1. Sn₂Cd₄S₃Te₃ in P3m1: TASK computed band gap 0.00 eV
2. Zn₄Pb₃Te₇ in Cm: r2SCAN+SOC computed band gap 0.81 eV
3. Cs2AuH5 in I4mm, -1% biaxial strain in the (001) plane: optB88-vdW computed band gap 1.33 eV
4. MgCu2-type Ni₂Sc: LDA (VWN) computed band gap 0.00 eV
5. AuAgCs₂Se₂ in P-6m2, at the lattice parameters of Cs₂AgAuTe₂: DFT-HSE06 computed band gap 0.00 eV
6. carbonyl sulfide in R3m, at 1 gigapascals: HSE06+D3 computed band gap 5.95 eV
7. Ti₂Zr₂Si₃GeTe₄ in C2: DFT-PBEsol computed band gap 0.00 eV
8. corundum-type indium oxide, +0.75% shear, axes [0001] and [1-100]: DFT-HSE06 computed band gap 2.75 eV [lab value: unstrained In2O3 (rhombohedral (corundum-type), from the matched diffraction card and hexagonal indexing, R-3c): optical gap = 3.08 eV (powder, UV-visible absorption)]